Simulation summary

At the HSEsol level, KLuMgSe3 (space group Cmcm, no. 63) shows a calculated band gap of 3.27 eV. At the G0W0 with spin-orbit coupling level, MoSCl (space group F-43m) shows a calculated band gap of 1.78 eV. At the HSE06 hybrid DFT level, InSiS3 (space group P-31m) shows a calculated band gap of 1.99 eV. At the r2SCAN+rVV10 level, AgGa5Te8 (space group P-42m, no. 111) shows a calculated band gap of 0.55 eV. According to r2SCAN+rVV10, Ge3TeS2 (space group C2/m, no. 12) has a calculated band gap of 0.00 eV. At the HSE06 hybrid DFT level, Be2SnGeAs4 (space group I-4, no. 82) shows a calculated band gap of 1.30 eV. According to HSE06+D3, ZrSeS2 (space group P2_1/m, no. 11) has a calculated band gap of 1.14 eV. At the r2SCAN meta-GGA level, La4SiO2 (space group Cmcm, no. 63) shows a calculated band gap of 0.00 eV. According to GW (G0W0 from r2SCAN), calcite-type ScBO3 (space group R-3c) has a calculated band gap of 7.60 eV. At the r2SCAN meta-GGA level, U3Co2Si7 (space group Cmmm, no. 65) shows a calculated band gap of 0.00 eV. At the evGW0 level, Sr3Co(CN)3 (space group P6_3/m, no. 176) shows a calculated band gap of 2.24 eV. In experiments on CdGa2S4 (I-4), the band gap is 3.44 eV (298 K, direct; nature of gap disputed, absorption). According to DD-RSH-CAM with spin-orbit coupling, defect chalcopyrite cadmium thiogallate (space group I-4, no. 82) has a calculated band gap of 3.92 eV. According to DD-r2SCANH with spin-orbit coupling, Sr4HfO6 (space group R-3c, no. 167) has a calculated band gap of 6.57 eV. According to HSE06 hybrid DFT, Zn4SeS3 (space group R3m) has a calculated band gap of 2.73 eV. According to an optimally tuned hybrid with spin-orbit coupling, Cs3GaO3 (space group C2/m, no. 12) has a calculated band gap of 5.19 eV. According to HSE06 hybrid DFT, Ga3SiCN3 (space group P3m1, no. 156) has a calculated band gap of 3.52 eV. At the HSE06 hybrid DFT level, MgNiO2 (space group P4/mmm, no. 123) shows a calculated band gap of 4.74 eV. At the HSE06 hybrid DFT level, La4N3S (space group R-3m) shows a calculated band gap of 0.00 eV. As measured, NaSbS2 (C2/c) has a band gap of 1.73 eV (monoclinic, powder, 300 K, UV-Vis diffuse reflectance). At the HSE06 hybrid DFT level, monoclinic sodium antimony disulfide shows a calculated band gap of 1.55 eV. At the HSE06 hybrid DFT level, Ag8IrV7F48 (space group P-1) shows a calculated band gap of 1.52 eV. At the r2SCANh level, Ba4HgSn11O16 (space group Pm, no. 6) shows a calculated band gap of 1.79 eV. At the GW (G0W0 from r2SCAN) level, α-Ba2ZrF8 (start: r²SCAN) shows a calculated band gap of 10.53 eV. According to HSE06 hybrid DFT, ordered Cd0.75Zn0.25S (space group P-43m, no. 215) has a calculated band gap of 2.31 eV. According to HSE06 hybrid DFT, Ti2VO5 (space group C2/c, no. 15) has a calculated band gap of 0.93 eV. According to an optimally tuned hybrid with spin-orbit coupling, alpha-SrGe(PO4)2 has a calculated band gap of 8.49 eV. At the r2SCAN meta-GGA level, RuCuGa2 (space group I4/mmm, no. 139) shows a calculated band gap of 0.00 eV. At the HSE06 hybrid DFT level, calcium azide (space group Fddd, no. 70) shows a calculated band gap of 4.78 eV. According to HSE06 hybrid DFT, LuWO4 (space group P-1, no. 2) has a calculated band gap of 2.04 eV. At the HSE06 hybrid DFT level, Ba3InAs3 (space group Pnma) shows a calculated band gap of 1.07 eV. According to DD-r2SCANH with spin-orbit coupling, RbSbSe2 (space group P-1, no. 2) has a calculated band gap of 2.62 eV. When VAs (Pnma) is measured, the band gap is 0 eV (metallic, no gap). According to r2SCAN+rVV10, zinc blende vanadium arsenide has a calculated band gap of 0.00 eV. According to r2SCANh, LaBi7Ti16O44 (space group P1, no. 1) has a calculated band gap of 3.38 eV.